DFT results

hexagonal InGaO3 (P63/mmc) / HSE06@PBE / calculated energy gap 3.15 eV; vs experiment: InGaO3 (β-Ga2O3 type, C2/m): band gap = 3.3 eV (approximate)
TaNbC2 (tantalum niobium carbide) (P-6m2) / PET-MAD-S 1.6 (machine-learned potential) (remark: without LO-TO splitting) / highest Γ-point phonon frequency 694 cm^-1
γ-TiCu (P4/nmm) / LAK (remark: doubtful: it includes the strain energy of another functional's geometry) / E_f -0.08 eV/atom; vs experiment: formation enthalpy = -19.2 kJ/mol (powder, high-temperature calorimetry)
zinc-blende AlAs (F-43m) / GGA-PBEsol / average lattice thermal conductivity at 300 K 74.44 W/m-K / lattice thermal conductivity (κxx + κyy + κzz)/3 at 300 K with one isotope per element 74.44 W/m-K; vs experiment: thermal conductivity = 84 W/(m K) (sphalerite, 300 K)